Computed values

| formula | symmetry | system | theory | remark | result | lab value |
|---|---|---|---|---|---|---|
| Sc3Zr5N8 | R-3m | V_N^0 center | r²SCAN | - | change in total cell magnetization due to one vacancy 0.00 μB | - |
| gratonite (Pb9As4S15) | - | - | r²SCAN+rVV10 | - | cell volume per atom 25 A^3/atom | volume 25.38 Å³/atom (diffraction) |
| BiCo8O4(PO4)3F4 | P1 | - | r²SCAN+U | or more | m_h* along the heaviest direction 50 m_e | - |
| PtTe | R-3m | - | r²SCAN+rVV10 | - | computed band-gap energy 0.0 eV | band gap 0 eV (a metal, no gap) |
| ZrFe2Si2 | I4/mmm | (001) surface | RPBE | relaxed again to a c axis 11% shorter than its try's | RPBE adsorption energy of H -0.15 eV; RPBE adsorption energy of N -0.78 eV; ΔE_H* − ΔE_N* (RPBE) 0.625 eV | - |
| ordered Ta0.5Nb2.5C2 | C2/m | (11-2) face | r²SCAN | - | workfunction 3.9 eV | - |
| MgIn2Te2Se2 | C2 | - | HSE06+D3 | - | cell volume per atom 30 A^3/atom | - |
| Ca(VO)2(PO4)2 | Fdd2 | - | r²SCAN+U | the magnetic order is undecided | net magnetic moment μ 0.1 μ_B/atom | - |
| CdZn2Te3 | Imm2 | - | r²SCAN | - | electronic contribution to the dielectric constant from r2SCAN 7.78 | - |
| ordered W0.125Mo0.875 | P4/mmm | - | r²SCAN | - | cell volume per atom 16 A^3/atom | - |
| layered perovskite Sr2TiO4 | - | (001) face | the study of adsorption in HSE06+D4 (starting from r²SCAN's structures) | - | F adsorption energy (HSE06+D4) 0.806 eV | - |
| ZrTi2O6 | P1 | - | r²SCAN+U | the crystal is unstable | ΔE for O2 release 7.07 eV per molecule | - |